Calculated properties

Q: What does DFT (PBEsol) give for intermetallic NbAg (Pmma, no. 51)?
A: The volume per atom is 17 Å³ per atom.

Q: What does DFT (PBEsol) give for the yttrium aluminum nitride Y2Al3N5 (R-3m, no. 166)?
A: The volume per atom is 11 Å³ per atom.

Q: What does MACE-MPA-0 (machine-learned potential) give for AgAsBrNi (R3m, no. 160) (at 3 GPa)?
A: The volume per atom is 20 Å³ per atom.

Task: estimate the DFT (PBEsol) result for the niobium titanium oxide NbTi3O8 (C2/m, no. 12).
Answer: volume per atom 11 Å³ per atom

Task: estimate the rev-vdW-DF2 result for SnPbO2 (P4/nmm).
Answer: volume per atom 19 Å³ per atom

Q: What does DFT-LDA give for the strontium titanium tin oxide Sr2TiSnO6 (I4/m, no. 87)?
A: The volume per atom is 12 Å³ per atom.

Task: estimate the revPBE result for CsCl-type RuSi (Pm-3m).
Answer: volume per atom 13 Å³ per atom

Task: estimate the PBE+D3(BJ) result for STe3Zn4 (P-43m, no. 215) ((001) biaxial strain, ε = -0.8%).
Answer: volume per atom 26 Å³ per atom

Q: What does DFT (PBEsol) give for intermetallic ZrAl (P4/mmm, no. 123) (ε_[001] = +1.6%, uniaxial)?
A: The volume per atom is 19 Å³ per atom.

Q: What does DFT (PBE) give for GeSc2Se2Te2 (Imm2, no. 44) (at 3 GPa)?
A: The volume per atom is 25 Å³ per atom.

Task: estimate the TPSS result for Ta2W3C2N3 (Pm).
Answer: volume per atom 11 Å³ per atom

Task: estimate the DFT (PBE) result for the titanium tungsten carbide Ti4WC5 (R-3m, no. 166) ((0001) biaxial strain, ε = +1.6%).
Answer: volume per atom 10 Å³ per atom

Task: estimate the DFT (PBE) result for Fe2Co2PtNi (P4mm) (+3.6% biaxial strain in the (001) plane).
Answer: volume per atom 12 Å³ per atom

Q: What does MEAM (force field) give for MoPt2-type Ni2V (ε_[100] = +4.5%, uniaxial)?
A: The volume per atom is 12 Å³ per atom.
In experiments on unstrained Ni2V (Immm), the volume is 11.57 Å³/atom (diffraction).

Q: What does DFT (PBE) give for BiGaN2 (P3m1)?
A: The volume per atom is 17 Å³ per atom.

Task: estimate the DFT (PBEsol) result for BaBiBrO2 (I4mm, no. 107) (ε_[110] = -1%, uniaxial).
Answer: volume per atom 22 Å³ per atom